First-principles data

Compound; Symmetry; Case; Functional; Computed minimum direct band gap [eV]; lab value
(11-20)-oriented ordered Si₀.₅Ge₀.₂₅Sn₀.₂₅ surface; R3m; H-passivated thin film, t = 8.2 Å; hybrid DFT (HSE06); 1.831; -
Nb₂O₅; Pmmn; -; HSE06@PBE; 4.957; Nb2O5 (orthorhombic T-phase, Pbam): band gap 3.42 eV (powder, UV-vis spectroscopy)
WO₂Br₂; Pmma; two-dimensional crystal, 1 layer thick; HSE06@PBE; 2.009; -
GaAs; -; (10-10)-cut slab, thickness t ≈ 10 Å; DFT-PBE; 1.146; -
Ga2SeS; P3m1; sheet, 2 layers; HSE06@PBE; 2.501; -
LuScO₃; C2/m; -; LAK; 4.530; -
(11-20)-oriented AlAuLi₂As₂ surface; R3m; 4.3-Å-thick slab; DFT-PBEsol; 1.803; -
paralaurionite (HPbOCl); -; -; DFT (LDA); 2.704; -
(11-20)-oriented TlScS₂ surface; P6₃/mmc; 5.6-Å-thick slab; DFT-PBEsol; 1.216; -
ZnHgBeTe₃; Cm; -; HSE06@PBE; 1.686; -
(100)-oriented Si₃GeSn₂ surface; Imm2; H-passivated thin film, t = 6.2 Å; hybrid DFT (HSE06); 1.590; -
(110)-oriented rocksalt LiCl surface; Fm-3m; 14.3-Å-thick slab; DFT-PBE; 5.166; bulk LiCl (NaCl structure, Fm-3m): band gap 9.4 eV
InS; P6₃/mmc; two-dimensional crystal, 2L; HSE06@PBE; 2.131; bulk InS (Pnnm): smallest direct gap 2.44 eV (single crystal, 300 K, optical measurements)
BiSbGa2Te6; Pm; sheet, 2 layers; HSE06@PBE; 0.709; -
(11-20)-oriented CuAgI₂ surface; P3m1; 8.6-Å-thick slab; DFT-PBEsol; 1.552; -
HfSSe; P3m1; -; DFT (r2SCAN); 1.877; -